First-principles data

Calculations on the NiCu₈(001) surface (space group I4/mmm) (5.3 Å slab) with r²SCAN+rVV10 (remark: doubtful) yield a D(E) averaged from about 0.2 eV below to about 0.2 eV above EF of 0.403 states/eV per atom.

Calculations on Cl substituting for Br in SrCoO2Br (space group Cmcm) (1 in 6) with HSE06 (remark: doubtful: it includes the strain energy of another functional's geometry) yield an energy of substitution of -0.28 eV.

Calculations on the InAl₃P₂As₂(010) surface (space group Cm) (6.0 Å slab) with PBEsol yield an ionization potential of 5.44 eV.

With PBEsol, we obtain for a neutral magnesium vacancy (site 1 of 5) in Mg₁₃Co (space group C2/m) (in the magnesium-rich limit, using a cell of 28 atoms) an E_form of 0.70 eV.

With PBEsol, we obtain for the Sc₄Ag₂InAl(101̄0) surface (space group R3̄m) (5.6 Å slab) a calculated electronic band gap of 0.00 eV.

Calculations on Zr₄Ti₃SnO₁₆ (space group Pmm2) with r²SCAN (remark: doubtful: the cell and its end members may not have kept one structure) yield a formation energy referenced to the Pmma phases of ZrTiO₄ and ZrSnO₄ of 2.856 meV per atom.

Calculations on the ScBiO₃(100) surface (space group Pnma) (5.8 Å slab) with SOGGA (remark: doubtful: it includes the strain energy of another functional's geometry) yield a surface energy per unit area of 0.88 J m-2.

With r²SCAN, we obtain for the Ti₅Ni₆Al(001) surface (space group Immm) (12.0 Å slab) a surface energy per unit area of 2.03 J m-2.

With HSE06, we obtain for neutral helium at an interstitial site in Cd₃AsI₃ (space group Pm) (simulation box of 28 atoms) a calculated largest gap near EF of 1.821 eV and a calculated ε(lowest unoccupied) − ε(highest occupied) of 1.821 eV.

With MACE-MPA-0 (machine-learned potential), we obtain for Zn₂AlInN₂O₂ (space group Pc) a K0 of 127 GPa.

Calculations on ordered Cu₂Si₀.₇₅Ge₀.₂₅ (space group I4mm) with r²SCAN yield a crystal density of 7.134 g/cm³, a mean distance to the closest neighbouring atom of 2.388 Å, a lattice parameter a of 5.146 Å, a c of 11.70 Å, a mean interatomic distance between germanium and its 9 nearest neighbouring atoms of 2.530 Å and a mean interatomic distance between silicon and its 9 nearest neighbouring atoms of 2.504 Å.

Calculations on the Ga₃Al₂P₃Sb₂(100) surface (space group Imm2) (8.1 Å slab) with r²SCAN yield an ionization potential of 5.36 eV.

With PBEsol, we obtain for the In₅GaP₆(100) surface (space group C2) (12.3 Å slab) a surface energy per unit area of 0.70 J m-2.

With LDA, we obtain for a sheet of Pt5Se7Te3 (space group Cm) (1 layer) (remark: doubtful) an E_vac − E_CBM of 4.73 eV.

With r²SCAN, we obtain for the (100) surface of Ca2CuO2Cl2 (space group I4/mmm) (7.6 Å film) a surface energy per unit area of 0.82 J m-2.

With r²SCAN, we obtain for ScRhAs (space group P6̄2m) a V/N of 16.3 Å³/atom.

Calculations on a nitrogen substitutional on oxygen (3-fold site) in SrTi₂Nb₂O₆ (space group Cmmm) (1 out of 18) with r²SCAN (remark: doubtful: it includes the strain energy of another functional's geometry) yield an energy of substitution of 3.20 eV.

With PBEsol, we obtain for Ti₂Ta (space group P2₁/m) a D(E) averaged from about 0.4 eV below to about 0.4 eV above EF of 1.466 states/eV per atom.

Calculations on Rh substituting for Co in D019 MoCo3 (space group P63/mmc) (1 in 18) with r²SCAN yield an energy of substitution of -0.38 eV.

With MACE-MPA-0+D3(BJ) (machine-learned potential), we obtain for a thallium substitutional on indium in Ba₃In₂O₆ (space group I4/mmm) (1 out of 6) an energy of substitution of 2.22 eV.

Calculations on a germanium substitutional on arsenic in Zn₂Si₂P₃As (space group C2) (1 out of 4) with r²SCAN yield a lattice parameter a of 11.81 Å, a unit-cell edge length b of 5.447 Å, a c of 5.430 Å, an average bond length at the dopant site (4 nearest neighbors) of 2.416 Å and a per-atom volume change ΔV/V0 of 0.310 %.

Calculations on the BaPdZn₂(112̄0) surface (space group R3m) (6.6 Å slab) with HSE12s (remark: doubtful: it includes the strain energy of another functional's geometry) yield a surface energy per unit area of 0.66 J m-2.

With HSE06, we obtain for Bi2Fe4O9 (space group Pbam) (remark: not the ground state; doubtful: it includes the strain energy of another functional's geometry) a formation energy from the elements of -1.53 eV atom⁻¹.

Calculations on the ordered In₀.₅Ga₀.₅Sb(110) surface (space group Pmc2₁) (11.6 Å slab) with MS2 yield an E_vac − E_CBM of 3.97 eV.

Calculations on a boron substitutional on carbon in Hf₃CP (space group Cmcm) (1 out of 6) with r²SCAN+SOC yield a D(E) averaged from about 0.4 eV below to about 0.4 eV above EF of 0.374 states/eV per atom.

Calculations on Zr₄Al (space group I4/m) with r²SCAN yield a V/N of 21.7 Å³/atom.

With HSEsol, we obtain for InAlTe3 (space group R3m) a D(E) averaged from about 0.4 eV below to about 0.4 eV above EF of 0.217 states/eV per atom.

With HSE06, we obtain for a neutral Co-on-Sn antisite in La5CoSn (space group P4/mmm) (28-atom cell) a D(E) averaged from about 0.4 eV below to about 0.4 eV above EF of 0.895 states/eV per atom.

With LDA, we obtain for a two-dimensional crystal of orthorhombic thallium(I) bromide (4 monolayers) an E_vac − E_CBM of 3.38 eV.

Calculations on a neutral O interstitial in MgZr2N (space group R3m) (28-atom cell, from the pure elements) with SevenNet-l3i5 (machine-learned potential) yield an E_form of -4.74 eV.

With r²SCAN, we obtain for ordered Cd₀.₈Zn₀.₂O (space group R3m) (remark: doubtful: the gap is so narrow that the bands may be crossed or inverted) a calculated lowest direct bandgap of 0.134 eV. Experiment gives Cd0.8Zn0.2O (alloy, Fm-3m) an optical gap of 2.52 eV (film, Optical gap).

Calculations on neutral nitrogen at an interstitial site in Zr₆FeGa₂ (space group P6̄2m) (simulation box of 27 atoms) with HSE06 yield a D(E) averaged from about 0.4 eV below to about 0.4 eV above EF of 0.712 states/eV per atom.